Zr4CN3 [Pm-3m] / DFT (PBEsol) / DOS within ~0.2 eV of E$_{F}$ 0.290 states/eV per atom
chromic bromide, freestanding sheet, in-plane ε$_{xx}$ = ε$_{yy}$ = +1.5% / MACE-MPA-0 (machine-learned potential) / E(ε) − E(0) 2.753 meV per atom / mean normal membrane stress (tension positive) 0.624 N/m
In$_{4}$N$_{3}$P [#215] / DFT (r2SCAN) / mean atomic volume 17.8 Å³/atom
VSeTe, freestanding sheet, uniaxial strain of +0.75% in the sheet plane, transverse to the shortest primitive vector / DFT-LDA / DOS within ~0.2 eV of E$_{F}$ 0.899 states/eV per atom / spin polarisation in the vicinity of the Fermi level -1.71 % / largest atomic spin magnetic moment 0.462 μB
diantimony tritelluride, freestanding sheet / PBE+D3 / calculated smallest direct gap 0.881 eV
MnFeGe [#194], strained +6.75% in shear between [1$\bar{1}$00] and [0001] / PET-OMat-S (machine-learned potential) / E(ε) − E(0) 3.512 meV per atom / shearing stress 1.440 GPa
Co$_{2}$Cu [#164], +3% (0001) biaxial strain / DFT (PBE) / magnetic moment per atom 1.07 Bohr magnetons per atom
NiZnV2O7 [C2] / DFT (r2SCAN) / largest atomic spin magnetic moment 1.670 μB
ordered PbSe$_{0.5}$Te$_{0.5}$, freestanding sheet / rev-vdW-DF2 / average nearest-neighbor distance 2.969 Å / distance between the outermost atomic planes 9.498 Å / cell length a 4.478 Å / cell length b 4.548 Å / average first-shell bond length around the Pb site 2.994 Å
B1 silver monochloride, under uniaxial strain of +0.75% in the [110] direction / DFT (PBEsol) / effective mass of electrons 0.25 m0 [observed: unstrained AgCl (Fm-3m): electron mass 0.431 m_e (polaron mass, cyclotron resonance)]
Nb$_{4}$TiN$_{5}$ [#139], +0.5% (100) biaxial strain / DFT (PBE) / mean atomic volume 10.6 Å³/atom
body-centered tetragonal zinc monoxide / vdW-DF-cx / calculated smallest direct gap 0.963 eV [observed: ZnO (P63mc): band gap 3.2 eV (300 K)]
Cu$_{5}$ZnO$_{6}$ [#38] / MACE-MPA-0 (machine-learned potential) / B$_{0}$ 95 GPa
Bi$_{2}$AsS$_{3}$ [#164], under an applied pressure of 1 GPa / PET-MAD-S 1.6 (machine-learned potential) / mean atomic volume 22.6 Å³/atom
Co2Ni2GeSi3 [Pm] / AM05 / mean atomic volume 11.9 Å³/atom
AlCu [#166], +0.5% (10$\bar{1}$0) biaxial strain / DFT (PBE) / mean atomic volume 14.1 Å³/atom [observed: unstrained AlCu (C2/m): volume 14.03 Å³/atom (diffraction)]
RuNi$_{2}$Ga [#225] / MACE-MPA-0 (machine-learned potential) (remark: without LO-TO splitting) / maximum zone-center phonon frequency (no LO-TO splitting) 186 cm-1
GaAl$_{2}$Sb$_{3}$ [#119], under uniaxial strain of -0.5% in the [001] direction / DFT (r2SCAN) / effective mass of electrons 0.13 m0
Hg$_{3}$Pb$_{2}$SiCl$_{18}$, freestanding sheet / DFT (PBEsol) / enthalpy of formation -0.74 eV atom⁻¹
ordered Si$_{0.5}$Ge$_{0.3}$Sn$_{0.2}$ [#160], +1.5% (0001) biaxial strain / DFT (PBE) / mean atomic volume 24.8 Å³/atom
rhombohedral FeF3 [R-3c] / r2SCANh / magnetic moment per atom 0.00 Bohr magnetons per atom
Pb$_{2}$ZnS$_{2}$Se [#119], same cell size and shape as Cd$_{2}$ZnS$_{2}$Se / DFT (PBEsol) / average nearest-neighbor distance 2.431 Å / ⟨d$_{NN}$⟩ (Pb site, 4-fold coordination) 2.667 Å
P3-sodium cobalt oxide / DFT (PBE) / energy relative to the R$\bar{3}$m phase 32.33 meV per atom
ordered AlP$_{0.5}$As$_{0.5}$ [#6] / RPBE (remark: doubtful: it includes the strain energy of another functional's geometry) / enthalpy of formation -0.57 eV atom⁻¹
Li4CdGeO4 [C2/m] / DFT (PBEsol) / DOS within ~0.2 eV of E$_{F}$ 0.203 states/eV per atom
Co$_{2}$NiSi$_{6}$ [#164], -1% (0001) biaxial strain / DFT (PBEsol) / strain component in the direction normal to (0001) 0.751 %
yttrium sesquioxide [#167], -2.4% (11$\bar{2}$0) biaxial strain / DFT (PBE) (remark: doubtful) / hole conductivity effective mass (directional harmonic mean) 1.721 m0
ordered In$_{0.5}$Ga$_{0.5}$P [#8] / HSE06@PBE / calculated band-gap energy 1.48 eV [observed: In0.5Ga0.5P (alloy, F-43m): band gap 1.9 eV (298 K, direct, random alloy (disordered Ga/In))]
gallium monosulfide, freestanding sheet, in-plane ε$_{xx}$ = ε$_{yy}$ = +2.4% / DFT (PBE) (remark: without LO-TO splitting) / maximum zone-center phonon frequency (no LO-TO splitting) 332 cm-1
NiPtCu$_{6}$ [#225] / RPBE / enthalpy of formation -0.05 eV atom⁻¹
CaAgScN$_{2}$ [#160] / TPSS / DOS within ~0.2 eV of E$_{F}$ 0.530 states/eV per atom
hafnium(IV) oxide [#136], same cell size and shape as VO$_{2}$ / DFT (PBEsol) / average nearest-neighbor distance 1.896 Å / ⟨d$_{NN}$⟩ (Hf site, 6-fold coordination) 1.911 Å